We ran DFT (r2SCAN) on SbNbO4 (Cmc21) (+1.6% biaxial strain in the (001) plane) and found that its volume is 14.2 Å³/atom. In the lab, unstrained SbNbO4 (Pna21) shows a volume of 13.47 Å³/atom (diffraction).